## O9Pb3SnTi2 [Pm, #6]
PBEsol results
formation energy: -2.10 eV/atom

## zinc-blende AlAs [F-43m], -1% biaxial strain in the (001) plane
GFN1-xTB (tight binding) results
volume: 21.5 Å³/atom
expt.: unstrained AlAs (F-43m): volume 22.67 Å³/atom (diffraction)

## S4WZr, 2D form, uniaxial strain ε_yy = +0.5%, y in-plane and ⊥ shortest lattice vector
PET-OMAD-S (machine-learned potential) results
energy relative to the unstrained cell: 0.202 meV/atom
uniaxial stress, positive in tension: 0.401 N/m

## BiCu3InNi3 [Pm, #6]
PBEsol results
shortest distance from In to its first shell of neighbours: 2.635 Å
longest distance from In to its first shell of neighbours: 2.826 Å

## MoO6W [Imma, #74], +1% [010] uniaxial strain
AM05 results
remark: doubtful: the gap is so narrow that the bands may be crossed or inverted
calculated smallest direct gap: 0.039 eV

## Mo4SSeTe6 [Pm, #6], +1.5% [010] uniaxial strain
HSE06@PBE results
calculated band gap: 1.01 eV

## ZrSiC2 [P3m1], -1% biaxial strain in the (0001) plane
PBEsol results
lattice constant a: 3.281 Å
lattice constant c: 11.11 Å
density: 4.596 g/cm³
mean distance to the nearest neighbour: 1.975 Å
shortest distance from Zr to its first shell of neighbours: 2.091 Å
longest distance from Zr to its first shell of neighbours: 2.253 Å

## SiSnW [Cmcm, #63]
MACE-MPA-0 (machine-learned potential) results
remark: without LO-TO splitting
highest zone-center phonon frequency: 289 cm-1